Within HSE, Al3GaSe6 (space group Cm) (-1.5% biaxial strain in the (001) plane) is found to have a computed min. direct gap of 2.861 eV, a harmonic average of the effective mass of holes over crystal directions of 0.489 m0, an E_strain of 2.826 meV/atom and a mean in-plane stress σ_∥ (positive = tensile) of -1.028 GPa.
Ge2SnSeTe2 (space group Immm, orthorhombic) was studied in PET-OMat-S (machine-learned potential) (remark: without LO-TO splitting), where its maximum zone-center phonon frequency (no LO-TO splitting) equals 120 cm-1.
Nb3B4 (space group Immm) (+0.8% biaxial strain in the (010) plane) was studied in v2-sregTM, where its D(E) averaged from about 0.2 eV below to about 0.2 eV above E_F equals 0.294 states/eV per atom.
Within DFT-LDA, Mn5Ir4 (space group I4/mmm, tetragonal) (remark: not the ground state; doubtful) is found to have a D(E) averaged from about 0.2 eV below to about 0.2 eV above E_F of 0.978 states/eV per atom, an electron spin polarization in an energy window around E_F of 6.65 % and a maximum site-projected spin moment of 2.260 μ_B.
MgZn4SSe4 (space group R3m, rhombohedral) was studied in MACE-MPA-0 (machine-learned potential), where its bulk modulus equals 56 GPa.
BeCdSnPbP4 (space group I-4, tetragonal) was studied in TASK, where its electron effective mass m* equals 0.20 m0.
FeSi2 (space group Cmce, orthorhombic) was studied in r²SCAN, where its computed min. direct gap equals 1.015 eV. In experiments on it, the smallest direct gap is 0.89 eV (beta-FeSi2, single crystal, 80 K, photoconductivity).
Within rSCAN, fluorite-type SnO2 (space group Fm-3m, cubic) is found to have a computed electronic band gap of 0.87 eV. In the lab, SnO2 (tetragonal) shows a band gap of 3.6 eV (bulk value).
Within HSE, Pt2Ni (space group P-3m1, trigonal) is found to have a D(E) averaged from about 0.2 eV below to about 0.2 eV above E_F of 0.343 states/eV per atom, an electron spin polarization in an energy window around E_F of -23.16 % and a maximum site-projected spin moment of 1.408 μ_B.
YPt2Sn (space group P6_3/mmc, hexagonal) was studied in PET-OMAD-S (machine-learned potential), where its average volume per atom equals 19.7 Å^3/atom.
Within SevenNet-l3i5 (machine-learned potential), 2H-TaS2 (remark: doubtful: it includes the strain energy of another functional's geometry) is found to have a ΔE relative to R-3m of -21.22 meV/atom.
In4AlP3SbAs (space group P1, triclinic) was studied in HSE, where its unit-cell parameter a equals 4.213 Å, its lattice constant b equals 5.984 Å, its unit cell dimension c equals 11.19 Å, its crystal density equals 4.827 g/cm³ and its mean NN distance equals 2.531 Å.
Within WC, WCo4Pt (space group F-43m) is found to have a D(E) averaged from about 0.2 eV below to about 0.2 eV above E_F of 1.455 states/eV per atom, an electron spin polarization in an energy window around E_F of -56.91 % and a maximum site-projected spin moment of 0.676 μ_B.
FeOI (space group P2/c, monoclinic) was studied in B1WC, where its magnetization M equals 0.00 μB/atom.
Within MACE-MPA-0 (machine-learned potential), BiGa2AlN4 (space group Aem2) is found to have a Hill-averaged shear modulus G_H of 49.14 GPa, an E_VRH of 132.4 GPa, a highest phonon frequency at q = 0 for the cell used in the calculation of 577.4 cm-1, an energy relative to the ordered I-4 structure of 2.236 meV/atom, a Hill-averaged Poisson ratio of 0.347 and a polycrystalline longitudinal elastic wave velocity v_l of 5.594 km/s.
Within r²SCAN, NaBiSTe (space group R3m, rhombohedral) (remark: doubtful) is found to have a harmonic average of the effective mass of holes over crystal directions of 0.681 m0.
Within vdW-DF-cx, KCd2Hg2As3 (space group R-3m, rhombohedral) is found to have a formation energy of -0.21 eV atom⁻¹.
Within GGA-PBEsol, MgBi2N (space group P63/mmc) is found to have an average volume per atom of 21.6 Å^3/atom.
baddeleyite-type TiO2 ([010] axis strained uniaxially by +1%) was studied in r²SCAN, where its electron effective mass m* equals 1.88 m0. In experiments on unstrained TiO2 (anatase, I41/amd), the electron mass is 1 m_e (smallest effective mass, slightly oxygen-deficient).
Within DFT-LDA, CuInSn6 (space group R-3) is found to have an average volume per atom of 24.8 Å^3/atom.
Within N12, CrPt7 (space group I4/mmm) (-1.5% uniaxial strain along [001]) (remark: doubtful) is found to have a magnetization M of 0.31 μB/atom.
In5SnBi2AsTe (space group P1) was studied in MACE-MPA-0 (machine-learned potential), where its bulk modulus equals 34 GPa.
Within r²SCAN, Cu2Al5 (space group R-3m, rhombohedral) ((0001) plane strained biaxially by -1.6%) is found to have a D(E) averaged from about 0.2 eV below to about 0.2 eV above E_F of 0.296 states/eV per atom, an E_strain of 5.208 meV/atom and a mean in-plane stress σ_∥ (positive = tensile) of -3.763 GPa.
Ni3Bi (space group I4/mmm) was studied in r²SCAN, where its bulk modulus equals 157 GPa.
Mo2AlC MAX phase was studied in DFT-LDA, where its D(E) averaged from about 0.2 eV below to about 0.2 eV above E_F equals 0.501 states/eV per atom.
Within HSE, EuNiCu2 (space group R3m) (remark: doubtful: it includes the strain energy of another functional's geometry) is found to have a formation energy of -0.03 eV atom⁻¹.
Hf3NbN (space group Pm-3m, cubic) was studied in revTPSS, where its average volume per atom equals 17.3 Å^3/atom.
Within GGA-PBEsol, Co3CuInSn (space group P3m1, trigonal) is found to have a crystal density of 9.897 g/cm³, a mean NN distance of 2.541 Å, a unit-cell parameter a of 4.207 Å, a unit cell dimension c of 5.188 Å and a mean bond length between the Sn site and its 14 nearest neighbours of 2.770 Å.
AuAsSe (space group P2_1/m, monoclinic) (at a pressure of 6 GPa) was studied in r²SCAN, where its average volume per atom equals 19.3 Å^3/atom.
Hf3ZrC2Te2 (space group P3m1, trigonal) was studied in RPA@r2SCAN, where its formation energy equals -0.97 eV atom⁻¹.
MnPtS2 (space group R-3m) (spins alternating (11-20) planes) was studied in mBEEF, where its D(E) averaged from about 0.4 eV below to about 0.4 eV above E_F equals 0.621 states/eV per atom and its maximum site-projected spin moment equals 2.258 μ_B.
Within HSE, Ga6AlN2As5 (space group Cm, monoclinic) ([010] axis strained uniaxially by -3.6%) is found to have an average volume per atom of 18.5 Å^3/atom.